First-principles data

Crystal, Symmetry, System, observed, Method, Remark, Result
Ti3Pd, Cmcm, -, -, HSE06, -, formation enthalpy -0.3 eV/atom
VW, Cmme, -, -, PBEsol+DMFT, -, largest paramagnetic-state d-shell local moment at long times 0.201 μ_B; largest unscreened (instantaneous) d-shell local moment 1.871 μ_B; quasiparticle mass renormalization 1.194
Zn2HgCdSe4, #156, -, -, r²SCAN, without LO-TO splitting, highest phonon wavenumber at q = 0 (without LO–TO splitting) 226 cm-1
SnCd3Se4, #121, +1% uniaxial strain along [100], -, PBEsol, -, minimum optical phonon frequency ω_min at the Γ point (imaginary modes negative) 32.32 cm-1
AlGaSc3N5, #160, -, -, PET-OMat-S (machine-learned potential), without LO-TO splitting, highest phonon wavenumber at q = 0 (without LO–TO splitting) 741 cm-1
NiFeP, #189, +3.6% shear strain between [11-20] and [0001], -, HSE06, -, magnetic moment 1.0 μB/atom
Ag4NaBr5, #139, -0.8% biaxial strain in the (001) plane, -, DD-RSH-CAM, -, calculated minimum direct band gap 4.630 eV
trigonal barium disilicide, -, -, BaSi2 (Pnma): bulk modulus = 27.9 GPa, PET-OMAD-S (machine-learned potential), -, bulk modulus K 52 GPa
NbZrAs, #139, -, -, TM, -, average volume per atom 18 Å^3/atom
beta-NbNO, -, +1% biaxial strain in the (010) plane, unstrained NbNO (P21/c): volume = 10.65 Å³/atom (diffraction), PET-OMat-S+D3(BJ) (machine-learned potential), -, average volume per atom 11 Å^3/atom
HfZrPd2, Pmmm, -, -, HSE06, -, calculated band gap E_g 0.0 eV
CrNb2CN2, #6, -, -, AM05, -, electronic density of states near the Fermi level (within about 0.4 eV) 0.368 states/eV per atom